Computed values

| crystal | space group | system | functional | result | observed |
|---|---|---|---|---|---|
| wurtzite ZnS | P63mc | -2% uniaxial strain along [11-20] | PBEsol | cell length a 3.787 Å; lattice parameter c 6.235 Å; density 4.239 g/cm³; mean nearest-neighbour distance 2.311 Å; minimum first-shell distance around S 2.311 Å; maximum first-shell S–neighbour separation r_max 2.320 Å | unstrained ZnS (hexagonal, P63mc): a = 3.822, c = 6.259 Å; unstrained ZnS (wurtzite 2H, P63mc): density = 4.09 g/cm³ (X-ray density) |
| ordered Ge₀.₁₂₅Si₀.₈₇₅ | R3 | (0001)-plane biaxial strain: -4.5% | PBEsol | cell length a 8.989 Å; lattice parameter c 5.918 Å; density 3.238 g/cm³; mean nearest-neighbour distance 2.328 Å; minimum first-shell distance around Ge 2.361 Å; maximum first-shell Ge–neighbour separation r_max 2.394 Å | - |
| In2Ga5AlP8 | P3m1 | +2% uniaxial strain along [1-100] | PBEsol | cell length a 3.963 Å; lattice parameter c 25.79 Å; density 4.092 g/cm³; mean nearest-neighbour distance 2.390 Å; minimum first-shell distance around P 2.353 Å; maximum first-shell P–neighbour separation r_max 2.542 Å | - |
| Ce₂O₆ScY | P3m1 | external pressure of 4 GPa | PBEsol | cell length a 3.658 Å; lattice parameter c 11.33 Å; density 6.449 g/cm³; mean nearest-neighbour distance 2.218 Å; minimum first-shell distance around O 2.012 Å; maximum first-shell O–neighbour separation r_max 3.001 Å | - |
| Fe₂GaMg₃ | Fd3̄m | - | PBE | cell length a 11.80 Å | - |
| 1T-Li₂MnO₂ | - | - | PBEsol | cell length a 3.169 Å; lattice parameter c 5.234 Å; density 3.678 g/cm³; mean nearest-neighbour distance 1.997 Å; minimum first-shell distance around Li 1.937 Å; maximum first-shell Li–neighbour separation r_max 2.032 Å | a = 3.195, c = 5.303 Å (diffraction) |
| Ga4SeTe5 | Cm | at 4 GPa | r2SCAN+D3(BJ) | cell length a 14.93 Å; b lattice parameter 3.845 Å; lattice parameter c 8.597 Å; density 6.738 g/cm³; mean nearest-neighbour distance 2.656 Å; mean Ga-site bond distance (CN = 5) 2.727 Å | - |
| BiKO₆Ti₂ | Fm3̄m | external pressure of 4 GPa | r²SCAN | cell length a 7.732 Å; density 6.320 g/cm³; mean nearest-neighbour distance 2.093 Å; minimum first-shell distance around K 2.734 Å; maximum first-shell K–neighbour separation r_max 2.734 Å; volumetric strain -1.952 % | K0.5Bi0.5TiO3 (alloy, tetragonal, P4mm) at ambient pressure: density = 5.77 g/cm³ (ceramic, 298 K, X-ray density, powder XRD Rietveld) |
| L10 FeNi | - | (001)-plane biaxial strain: +1% | PBEsol | cell length a 2.498 Å; lattice parameter c 3.489 Å; density 8.739 g/cm³; mean nearest-neighbour distance 2.482 Å; minimum first-shell distance around Fe 2.482 Å; maximum first-shell Fe–neighbour separation r_max 2.498 Å | unstrained FeNi (P4/mmm): a = 2.533, c = 3.582 Å (diffraction); unstrained FeNi (tetrataenite, P4/mmm): density = 8.28 g/cm³ |
| BIn₃P₄ | P4̄3m | external pressure of 1.5 GPa | PBEsol | cell length a 5.501 Å; density 4.780 g/cm³; mean nearest-neighbour distance 2.216 Å; minimum first-shell distance around P 2.034 Å; maximum first-shell P–neighbour separation r_max 2.034 Å; volumetric strain -1.736 % | - |
| RuFe2Ni | P4/mmm | +2% uniaxial strain along [001] | PBEsol | cell length a 2.960 Å; lattice parameter c 5.301 Å; density 9.709 g/cm³; mean nearest-neighbour distance 2.453 Å; minimum first-shell distance around Ru 2.528 Å; maximum first-shell Ru–neighbour separation r_max 2.650 Å | - |
| LuCoSi2O7 | Cmme | - | PBE+U | cell length a 7.713 Å; b lattice parameter 13.00 Å; lattice parameter c 4.551 Å | - |
| GeScInSe4 | I-4m2 | - | PBEsol | cell length a 5.473 Å; lattice parameter c 10.94 Å; density 5.555 g/cm³; mean nearest-neighbour distance 2.694 Å; minimum first-shell distance around Sc 2.684 Å; maximum first-shell Sc–neighbour separation r_max 2.737 Å | - |
| Ir₃O₈W | R3̄ | (0001)-plane biaxial strain: +2.4% | PBEsol | cell length a 7.100 Å; lattice parameter c 8.173 Å; density 12.40 g/cm³; mean nearest-neighbour distance 2.008 Å; minimum first-shell distance around W 2.006 Å; maximum first-shell W–neighbour separation r_max 2.006 Å | - |
| S₄SnW | Imma | (001)-plane biaxial strain: +1% | PBE | cell length a 6.844 Å; b lattice parameter 7.855 Å; lattice parameter c 10.77 Å; density 4.942 g/cm³; mean nearest-neighbour distance 2.447 Å; minimum first-shell distance around S 2.376 Å | - |
| ClNdO | Cmme | +2% strain applied along the [100] axis | PBE | cell length a 5.774 Å; b lattice parameter 5.691 Å; lattice parameter c 6.846 Å; density 5.777 g/cm³; mean nearest-neighbour distance 2.611 Å; minimum first-shell distance around O 2.346 Å | - |